First-principles data

Formula; Space group; Theory; Result; experiment
MgNbMn4; F-43m; r²SCAN; "unscreened Drude plasma energy 2.34 eV; lowest plasmon energy 16.31 eV; −Re(ε)/Im(ε) at a wavelength of 633 nm 0.21; percentage of solar radiation absorbed by an opaque slab 37 %; visible transmittance T_vis at a film thickness of 10 nm 18 %; mean imaginary part of the interband dielectric function from 800 to 2500 nm 53"; -
stannite-type Cu2FeGeS4; -; r²SCAN; electron effective mass 3.80 m_0; -
tetragonal MoRhPt2 intermetallic; I-4m2, #119; r²SCAN; average volume per atom 14.8 Å³/atom; -
triclinic C34H22N2S6; P-1, #2; r2SCAN+rVV10; "average Bader volume per C atom 9.9 Å3; average Bader volume per H atom 6.9 Å3; average Bader volume per N atom 10.4 Å3; average Bader volume per S atom 26.6 Å3"; -
tetragonal scandium cobalt gold carbide Sc2CoAuC; P4/mmm, #123; r²SCAN; "average Bader volume per Sc atom 10.4 Å3; average Bader volume per Co atom 14.5 Å3; average Bader volume per Au atom 28.5 Å3; average Bader volume per C atom 12.8 Å3"; -
orthorhombic HfTiZn3 intermetallic; Cmcm, #63; r²SCAN; mean combined spin moment of each Ti atom and the polarization it induces 0.66 μB; -
hexagonal lanthanum platinum silicide La2PtSi3; P6/mmm, #191; r²SCAN; "Fermi-level DOS projected onto La 5d orbitals (per eV per La atom) 0.76; Fermi-level DOS projected onto La 4f orbitals (per eV per La atom) 0.085; Fermi-level DOS projected onto Pt 5d orbitals (per eV per Pt atom) 0.24; Fermi-level DOS projected onto Si 3p orbitals (per eV per Si atom) 0.25"; -
tetragonal barium strontium titanium oxide BaSr4Ti5O15; P4/mmm, #123; HSE; bandgap calculated with spin–orbit coupling (SOC) 3.28 eV; Ba0.2Sr0.8TiO3 (alloy, Pm-3m): smallest direct gap 3.63 eV (film, optical transmission)
monoclinic C3H3NOS2; P21/c, #14; r2SCAN+rVV10; C46 4.4 GPa; -
cubic Mg4In3Ga3 intermetallic; I-43d, #220; r²SCAN; "number of 5s electrons per indium atom in filled states 1.3; In 5s-band center vs. EF (occupied states) -5.60 eV; number of 5p electrons per indium atom in filled states 2.4; In 5p-band center vs. EF (occupied states) -3.40 eV; number of 4s electrons per gallium atom in filled states 1.4; Ga 4s-band center vs. EF (occupied states) -6.38 eV"; -
trigonal radium manganese oxide RaMnO2; P3121, #152; r2SCAN+U; net magnetic moment μ 0.00 μ_B/atom; -
monoclinic sodium plutonium selenide Na2PuSe3; C2/m, #12; r2SCAN+rVV10; electron effective mass 13.00 m_0; -
monoclinic gadolinium aluminum americium oxide Gd3Al4AmO12; Pm, #6; r²SCAN; "effective electron mass at 13° to the a* axis 4.1 m_0; electron effective mass in a direction tilted 13 degrees from the c axis 7.9 m_0"; -
tetragonal strontium bismuth selenide Sr3BiSe4; I4/mmm, #139; r2SCAN+rVV10; "CIELAB lightness L* 55; colour parameter a* 47; b* 15; chroma in the CIE L*a*b* colour space 50"; -
Ba2CrO4; P21/c; r2SCAN+U; "bulk/shear modulus ratio 2.25; longitudinal wave velocity 4.39 km s⁻¹; shear sound velocity 2.32 km s⁻¹; vm 2.60 km s⁻¹; Debye temperature θD 300 K; lower limit of lattice thermal conductivity 0.76 W/m·K"; -
tetragonal LaAuAl6 intermetallic; P4/mmm, #123; r²SCAN; "450 nm reflectance 58 %; 550 nm reflectance 56 %; 633 nm reflectance 55 %; 650 nm reflectance 55 %"; -
monoclinic rubidium cerium bismuth selenide Rb3CeBi2Se6; C2/m, #12; r2SCAN+rVV10 shifted to the HSE06 gap; "computed E_onset − Eg 1.59 eV; threshold energy for direct absorption of 10 per micrometer 4.43 eV; linear absorption coefficient (direct transitions, 589 nm) 0.00 per μm; limiting efficiency of a 0.5-micrometre-thick solar cell based on the direct absorption spectrum 1.4 %"; -
monoclinic CH7N3O4S; P21/c, #14; r2SCAN+rVV10; "distance to the convex hull 40 meV/atom; crystal binding energy relative to isolated atoms 4.09 eV/atom; mass density 1.88 g cm⁻³"; -
T′-Nd2CuO4; I4/mmm; r²SCAN; energy separation to the next valence band of the same spin 0.34 eV; -
LaMg2; P6/mmm; r²SCAN; "Im ε_inter at ħω = 0.5 eV 65; Im ε_inter at ħω = 0.75 eV 57; Im ε_inter at ħω = 1 eV 41; Im ε_inter at ħω = 1.25 eV 33; Im ε_inter at ħω = 1.5 eV 35; Im ε_inter at ħω = 2 eV 18"; -
hexagonal Mg(OH)Cl; P63mc, #186; r2SCAN with spin–orbit coupling; "spin-orbit-induced spin splitting in the valence band 0.00 meV; CB spin splitting 0.00 meV"; -
monoclinic potassium silver copper chloride K2AgCu2Cl6; C2/m, #12; r2SCAN+rVV10; net magnetic moment μ 0.00 μ_B/atom; -
rhombohedral silver ruthenium oxide AgRuO3; R-3, #148; r²SCAN; electron effective mass 4.50 m_0; -
monoclinic Pb3V4O3F19; Cc, #9; r2SCAN+U; "depth of the opposite-spin VBM below the overall VBM 1.77 eV; fully spin-polarised energy range at the bottom of the conduction band 0.24 eV"; -